DFT results

With PET-OMAD-S (machine-learned potential), we obtain for cubic NiRh3Si8 (nickel rhodium silicide) (Pm-3m) a volume of 14 Å³/atom.
Calculations on orthorhombic Mn-Al-Sn compound MnAlSn (Pnma) (+1.6% (001) biaxial strain) with TPSS yield a calculated band gap of 0.5 eV.
Calculations on orthorhombic InGa5NPBi4 (Pmm2) with HSE06 yield a volume of 26 Å³/atom.
Calculations on tetragonal Li-Sc-Ag-Al compound LiScAgAl (I-4m2) with r2SCAN-L yield a volume of 17 Å³/atom.
With rSCAN, we obtain for C15 TiCo2 ((110) in-plane biaxial strain of +3%, no out-of-plane cell relaxation) a calculated band gap of 0.0 eV.
Calculations on ZnHg2Te3 (I-4m2) with PET-MAD-S 1.6 (machine-learned potential) yield an elastic constant C44 of 22.78 GPa, a Poisson's ratio (Hill average) of 0.335, a longitudinal speed of sound in a polycrystal of 2.969 km/s, a transverse speed of sound in a polycrystal of 1.479 km/s and an elastic Debye temperature of 154.0 K.
With optB86b-vdW+U, we obtain for rhombohedral AgErS2 (silver erbium sulfide) (R-3m) a largest spin moment on one atom of 2.897 μB.
Calculations on cubic SrAl2O4 (strontium aluminum oxide) (Fd-3m) with HSE06 yield a calculated band gap of 5.0 eV. In experiments on SrAl2O4 (P21), the band gap is 6.5 eV.
With PBEsol, we obtain for orthorhombic Ta-Nb-Mo-Co compound TaNb2MoCo2 (Fmm2) a lowest optical phonon at the zone centre (negative if imaginary) of 120.6 cm⁻¹, an electron-phonon coupling constant λ of 0.518 and an electrons' mean free path at 300 K of 2.511 nm.
Calculations on CaMn2Bi2 (P21/m) with r2SCAN (remark: not the ground state) yield a net magnetic moment of 1.7 μB/atom.
Calculations on monoclinic SrGeAs2O8 (C2/m) with r2SCAN (remark: doubtful: two programs disagree under PBEsol) yield a mean distance from the As site to its 4 nearest neighbours of 1.690 Å.
Calculations on tetragonal MgCuP (magnesium copper phosphide) (P4/nmm) with r2SCAN yield a mean electron effective mass of 0.47 m_e.
Calculations on monoclinic Mo-Fe compound MoFe5 (C2/m) with PBEsol yield a bulk modulus of 225 GPa.
With r2SCAN, we obtain for trigonal Hf2Ti2CN3 (P-3m1) (with the lattice vectors of Hf2Zr2CN3) a phonon-limited resistivity at 300 K of 61 μΩ cm.
Calculations on MgAgAs-type TiPtGe (+1% strain applied along the [001] axis) with SOGGA11 yield an energy relative to the unstrained cell of 0.725 meV/atom and a uniaxial stress, positive in tension of 1.386 GPa.
With r2SCAN, we obtain for rhombohedral Sr-Ru-Ga compound Sr2RuGa (R3m) (pressure: 1.5 GPa) a density of states within about 0.2 eV of the Fermi level of 0.810 states/eV per atom and a mean Fermi velocity of 3.708 10⁵ m/s.
Calculations on tetragonal CuIn2AsTe2 (I-4m2) with HSE06 yield a volume of 30 Å³/atom.
Calculations on hexagonal CaIrAs (calcium iridium arsenide) (P-6m2) with RPA@r2SCAN yield a formation energy of -0.7 eV/atom.
Calculations on hexagonal Ca2NI (P63/mmc) (+3% (10-10) biaxial strain) with CHGNet 0.3.0 (machine-learned potential) yield a volume of 24 Å³/atom.
With r2SCAN+D3(BJ), we obtain for hexagonal CsAlSi (cesium aluminum silicide) (P63/mmc) a calculated smallest direct gap of 0.375 eV.
Calculations on trigonal TiV3C2 (titanium vanadium carbide) (P3m1) with r2SCAN yield a density of 5.518 g/cm³, a mean distance to the nearest neighbour of 2.037 Å, a lattice constant a of 2.914 Å, a lattice constant c of 9.194 Å and a mean distance from the V site to its 3 nearest neighbours of 2.023 Å.
With rev-vdW-DF2, we obtain for triclinic Li2HgCl3I (P1) (remark: doubtful) a hole mass (harmonic mean over directions) of 2.279 m_e.
With PBEsol, we obtain for cubic Ti4BN3 (Pm-3m) a bulk modulus of 271 GPa.
With BEEF-vdW, we obtain for MgY2SiO6 (R-3) a mean electron effective mass of 1.51 m_e.
With r2SCAN+rVV10, we obtain for monoclinic Mg2CdS3 (magnesium cadmium sulfide) (Cc) a volume of 23 Å³/atom.
With optPBE-vdW, we obtain for Hf2Mn3Ir (R-3m) (-2% biaxial strain in the (11-20) plane) (remark: not the ground state; doubtful) a volume of 15 Å³/atom.
With r2SCAN, we obtain for hexagonal InGaBP3 (P63mc) (-1% (0001) biaxial strain) an energy relative to the unstrained cell of 2.252 meV/atom and a mean in-plane stress, positive in tension of -1.927 GPa.
Calculations on rhombohedral CO2 (R-3m) (pressure: 6 GPa) with DD-PBE0 yield a calculated smallest direct gap of 12.25 eV.
Calculations on half-Heusler TaRuSb (+1.2% strain applied along the [001] axis) with r2SCAN yield a density of 11.44 g/cm³, a mean distance to the nearest neighbour of 2.670 Å, a shortest distance from Ta to its first shell of neighbours of 2.670 Å, a longest distance from Ta to its first shell of neighbours of 2.670 Å and a mean transverse strain of -0.386 %.
With r2SCAN+rVV10, we obtain for rhombohedral Ca2LaO2 (calcium lanthanum oxide) (R-3m) a calculated band gap of 0.0 eV.
With MGGAC, we obtain for L12 Ni3Mn (Pm-3m) (with the lattice vectors of Ni3Pd) a density of states within about 0.2 eV of the Fermi level of 0.462 states/eV per atom, a spin polarisation near the Fermi level of -37.51 % and a largest spin moment on one atom of 3.761 μB. Measurements on unstrained Ni3Mn (Pm-3m) find an ordered moment of 3.15 μB (for Mn, atomically ordered alloy, approximate value).
With r2SCAN, we obtain for Mo3AlGa2Sb3 (Fmm2) (-2.4% biaxial strain in the (100) plane) a lattice constant a of 4.937 Å, a lattice constant b of 14.32 Å, a lattice constant c of 8.396 Å, a density of 9.169 g/cm³, a mean distance to the nearest neighbour of 2.722 Å and a shortest distance from Sb to its first shell of neighbours of 2.711 Å.